AFQMC on cohesion (with the RPA's size correction) predicts that KBiO2 (space group C2/c) has a cohesive energy from auxiliary-field quantum Monte Carlo of 3.736 eV per atom and a proportion of the cohesion energy arising from correlation effects of 58 %.

the RPA on formation and cohesion (on r2SCAN's orbitals) gives Mg6SiO8 (space group Fm-3m) an E_coh (RPA) of 5.22 eV per atom and an E_f (RPA) of -3.06 eV per atom.

AFQMC on cohesion (with the RPA's size correction) predicts that Rb2NaGaF6 (space group Fm-3m) has a cohesive energy from auxiliary-field quantum Monte Carlo of 4.18 eV per atom and a proportion of the cohesion energy arising from correlation effects of 28.7 %.

r2SCAN+rVV10 predicts that rhombohedral BiInTe2(10-14) surface (space group R-3m) has a specific surface energy of 0.36 J m-2.

DFT (r2SCAN) gives KIrSe2 (space group P-3m1) a net magnetic moment μ of 0.00 μ_B/atom.

r2SCAN+rVV10 predicts that rock salt SnTe (space group Fm-3m) has a bulk elastic modulus of 47 GPa. When it is measured, the bulk modulus is 37.8 GPa (isotropic average of measured elastic constants).

r2SCAN+DMFT at 600 K with a fixed double counting gives Co3SnB (space group Pm-3m) a relative DMFT spectral weight of the magnetic ions at the poorer gap edge (taken as 0 for no gap or a gap set by a wide band) of 0.00 %.

DFT (r2SCAN) predicts that the (103) surface of Ce2Rh4Pt2B (space group I4/mmm) has a specific surface energy of 1.91 J m-2.